{"compound": "orthorhombic ZrO2", "space_group": "Pnma", "system": "neutral zirconium-site vacancy, 24 atoms per supercell", "method": "PBEsol", "avg. 1NN radial relaxation around the defect (+ outward, − inward) [Å]": 0.348, "largest atomic shift in the host crystal [Å]": 1.033}
{"compound": "monoclinic LuScSi2O7", "space_group": "C2", "system": "substitutional calcium impurity at the scandium site, 1 of 4 replaced", "method": "PBEsol", "remark": "doubtful: a missing or small moment may come from starting with too little spin, or none", "total magnetic moment per cell [Bohr magnetons]": 0.000, "maximum site-projected spin moment [Bohr magnetons]": 0.000}
{"compound": "baddeleyite-type TiO2", "system": "(001) facet, 10.0 Å slab", "method": "PBE", "average nearest-neighbour interatomic distance [Å]": 1.844, "z_max − z_min of the slab's atomic positions [Å]": 9.499, "minimum atomic pair distance r_min [Å]": 1.781}
{"compound": "rhombohedral BiInAsSb", "space_group": "R3m", "system": "neutral antisite bismuth on the arsenic sublattice, 28-atom host supercell, chemical potentials taken from the elemental phases", "method": "r²SCAN", "defect formation enthalpy ΔHf [eV]": -0.13}
{"compound": "Ti6Ir7Al16", "space_group": "Fm-3m", "method": "PET-OMAD-S (machine-learned potential)", "ΔHf [eV/atom]": -0.74}
{"compound": "monoclinic Hg3ZnSe2S2", "space_group": "Pm", "method": "PET-MAD-S 1.6 (machine-learned potential)", "incompressibility [GPa]": 53}
{"compound": "monoclinic CoNiGeSi", "space_group": "P2_1/m", "system": "(010) facet, 8.1 Å slab", "method": "PBE", "remark": "doubtful: it includes the strain energy of another functional's geometry", "specific surface energy [J/m^2]": 1.95}
{"compound": "trigonal In2PAs", "space_group": "P3m1", "system": "(11-20) facet, 8.4 Å slab", "method": "HSE06@PBE", "calculated minimum direct band gap [eV]": 1.894}
{"compound": "hexagonal ZrTiInN", "space_group": "P-6m2", "method": "PBE", "lattice parameter a [Å]": 3.193, "length of lattice vector c [Å]": 14.59}
{"compound": "rhombohedral Ti4C3N", "space_group": "R-3m", "method": "PBE", "electronic density of states near the Fermi level (within about 0.4 eV) [states/eV per atom]": 0.217}
{"compound": "monoclinic KCu3S2", "space_group": "C2/m", "method": "PBEsol", "remark": "doubtful", "hole eff. mass (directional harmonic avg.) [mₑ]": 0.763}
{"compound": "Pt2GeSi", "system": "(001) film, about 11 Å thick (on the ordered crystal's own axes)", "method": "PBEsol", "electronic density of states near the Fermi level (within about 0.2 eV) [states/eV per atom]": 0.381}
{"compound": "Hf4AgZnAl2Ga4", "space_group": "P-1", "method": "PBE", "remark": "doubtful: it includes the strain energy of another functional's geometry", "ΔHf [eV/atom]": -0.35}
{"compound": "SnCdTe2", "space_group": "R-3m", "system": "(11-20) surface, 4.3 Å film", "method": "PBE", "E_vac − E_VBM [eV]": 4.83}
{"compound": "MgSb2O6", "space_group": "P42/mnm", "system": "(100) surface, 9.4 Å film", "method": "HSEsol", "calculated minimum direct band gap [eV]": 3.363, "experiment": "bulk MgSb2O6 (P42/mnm): optical gap = 4.05 eV (the middle of three measurements from 3.86 to 4.3 eV, at an unstated temperature)"}
{"compound": "trigonal SnSSe", "space_group": "P3m1", "system": "two-dimensional (2D) nanosheet, N = 3 layers", "method": "LDA", "remark": "doubtful", "electron affinity χ [eV]": 5.57}
{"compound": "GeSi2", "space_group": "C2/m", "system": "(110) surface, 11.1 Å film, hydrogen-capped", "method": "PBEsol", "electron affinity χ [eV]": 3.64}
{"compound": "γ′-TiNi3", "system": "(111) facet, 6.2 Å slab", "method": "r²SCAN", "specific surface energy [J/m^2]": 2.41}
{"compound": "HfZrSi2", "space_group": "Pmc21", "method": "PET-MAD-S 1.6 (machine-learned potential)", "remark": "without LO-TO splitting", "highest phonon wavenumber at q = 0 (without LO–TO splitting) [cm⁻¹]": 402}
{"compound": "orthorhombic SnSiO4", "space_group": "Cmmm", "method": "r²SCAN", "incompressibility [GPa]": 259}
{"compound": "monoclinic Cu4InGaAl2O8", "space_group": "P2/m", "method": "r²SCAN", "average electron effective mass [mₑ]": 0.54}
{"compound": "Cu3Se2", "space_group": "Cm", "method": "PBEsol+D3", "electronic density of states near the Fermi level (within about 0.4 eV) [states/eV per atom]": 0.566}
{"compound": "rhombohedral PtAuIn4", "space_group": "R-3m", "method": "PBE", "lattice parameter a [Å]": 4.639, "length of lattice vector c [Å]": 22.84, "theoretical density [g/cm³]": 9.965, "average nearest-neighbour interatomic distance [Å]": 2.806, "minimum atomic pair distance r_min [Å]": 2.777}
{"compound": "In3P2Sb", "space_group": "Imm2", "system": "(010) surface, 6.4 Å film", "method": "PBEsol", "workfunction [eV]": 4.62}
{"compound": "monoclinic GaAlO3", "system": "(100) facet, 17.5 Å slab", "method": "PBE+D3", "remark": "doubtful: it includes the strain energy of another functional's geometry", "specific surface energy [J/m^2]": 0.96}
{"compound": "orthorhombic TbAl4", "space_group": "Imma", "method": "PBEsol", "ΔHf [eV/atom]": -0.36}
{"compound": "rhombohedral In3GaAlAs5", "space_group": "R3m", "system": "(11-20) facet, 4.2 Å slab", "method": "PBEsol", "average nearest-neighbour interatomic distance [Å]": 2.483, "z_max − z_min of the slab's atomic positions [Å]": 2.829, "minimum atomic pair distance r_min [Å]": 2.401}
{"compound": "monoclinic In5PAs3Sb", "space_group": "Cm", "system": "neutral antisite antimony on the arsenic sublattice (site 1 of 3), 30-atom host supercell, chemical potentials taken from the elemental phases", "method": "MACE-MPA-0 (machine-learned potential)", "defect formation enthalpy ΔHf [eV]": 0.36}
{"compound": "tetragonal In2GaAlAs4", "space_group": "P-42m", "system": "neutral gallium interstitial, 32-atom host supercell, chemical potentials taken from the elemental phases", "method": "LDA", "remark": "doubtful: it includes the strain energy of another functional's geometry", "defect formation enthalpy ΔHf [eV]": 2.02}
{"compound": "rhombohedral PbSnSSe", "space_group": "R3m", "system": "(11-20) facet, 6.3 Å slab", "method": "r²SCAN", "calculated minimum direct band gap [eV]": 0.727}
{"compound": "hexagonal HfMoN2", "space_group": "P-6m2", "method": "PBE", "electronic density of states near the Fermi level (within about 0.2 eV) [states/eV per atom]": 0.620, "mean Fermi velocity ⟨vF⟩ [10⁵ m/s]": 2.828}
{"compound": "rhombohedral Sn2PbSi", "space_group": "R3m", "system": "(11-20) facet, 4.5 Å slab", "method": "r²SCAN", "specific surface energy [J/m^2]": 0.59}